Simulation summary

| formula | symmetry | method | result | observed |
|---|---|---|---|---|
| NiFe$_{3}$O$_{5}$F | #3 | r2SCAN+U | maximum on-site magnetic moment 3.89 Bohr magnetons; μ_0M_s 0.00 T; E(lowest non-FM order) − E(FM) -195.5 meV per magnetic atom | - |
| InGaS3 | P61 | DFT-HSE06 | computed bandgap 3.21 eV | band gap 2.73 eV (imaging spectroscopic ellipsometry) |